r2SCAN run on CaNiGa2 (space group Cmcm) finished: elastic constant C44 = 33.8 GPa, elastic constant C55 = 66.8 GPa, elastic constant C66 = 31.2 GPa
r²SCAN+U shifted to the HSE06 gap run on Ba2MgFe2B2P4O18 (space group P-1) finished: long-wavelength limit of the optical refractive index n∞ = 1.69, high-frequency dielectric constant = 2.84, refractive index at 589 nm = 1.70, birefringence in the long-wavelength limit = 0.013, birefringence value (Δn) at λ = 589 nm = 0.014, νd = 66
HSE06 run on AuGaS2 (space group Cc) finished: calculated minimum vertical gap between the valence and conduction bands = 2.68 eV, calculated band gap with SOC = 1.97 eV, calculated smallest direct gap including spin–orbit coupling (SOC) = 2.54 eV
r2SCAN run on Ba3B10O17Br2 (space group C2/c) finished: mean atomic volume = 13.4 Å^3/atom; vs measured: volume 13.26 Å³/atom (293 K, diffraction)